According to GGA-PBEsol, C15 ZrCr2 (Fd-3m) has a mean density of states in a window of roughly ±0.2 eV centred on E_F of 0.681 states/eV per atom.

At the r²SCAN level, GeSi₃ (Fmm2, #42) (remark: without LO-TO splitting) shows a highest phonon wavenumber at q = 0 (without LO–TO splitting) of 509 cm⁻¹. When Si0.75Ge0.25 (diamond-type random alloy, Fd-3m) is measured, the highest zone-centre phonon is 502 cm⁻¹ (film, 300 K, Raman scattering).

At the GGA-PBEsol level, MgIn₂SiO₆ (R-3, #148) shows a hole effective mass m_h* harmonically averaged over directions of 1.951 m0, a shear modulus (VRH average) of 92.80 GPa, an aggregate Young's modulus Y (VRH) of 231.6 GPa, an elastic stiffness coefficient c11 of 324.5 GPa, an elastic stiffness coefficient c12 of 120.7 GPa and an elastic stiffness coefficient c13 of 58.68 GPa.

At the r²SCAN level, InAlO₃ (indium aluminum oxide) (R-3, #148) shows an effective mass of electrons of 0.30 m0.

According to PET-MAD-S 1.6 (machine-learned potential), the Sr-Au compound Sr₂Au (Pnnm, #58) (+2.4% biaxial strain parallel to (010), zero out-of-plane strain) (remark: without LO-TO splitting) has a highest phonon wavenumber at q = 0 (without LO–TO splitting) of 118 cm⁻¹.

At the Stillinger-Weber (force field) level, Cd₂Zn₃Se₃Te₂ (R3m, #160) shows a lowest zone-center optical phonon frequency (negative if imaginary) of 34.36 cm⁻¹.

At the BEEF-vdW level, SrIn₂Se₄ (strontium indium selenide) (I422, #97) shows a lowest zone-center optical phonon frequency (negative if imaginary) of 34.76 cm⁻¹.

At the WC level, the Ba-Ca-Pd-Al compound BaCaPd₂Al₄ (Amm2, #38) shows a mean density of states in a window of roughly ±0.2 eV centred on E_F of 0.416 states/eV per atom.

According to PET-OMat-S (machine-learned potential), the Zr-Rh-Cu compound ZrRh₂Cu (P4/mmm, #123) (remark: without LO-TO splitting) has a highest phonon wavenumber at q = 0 (without LO–TO splitting) of 210 cm⁻¹.

At the HISS level, Rb₃AgMg₄Sb₄ (rubidium silver magnesium antimonide) (I4mm, #107) shows a hole effective mass m_h* harmonically averaged over directions of 0.293 m0.

At the AM05 level, KSbSe2 (C2/c) shows a theoretical lowest direct band-gap energy E_dir of 1.387 eV.

According to r2SCAN+rVV10, Sc3CPb (Pm-3m) (on the lattice of Sc3BPb) has a mean density of states in a window of roughly ±0.2 eV centred on E_F of 0.530 states/eV per atom.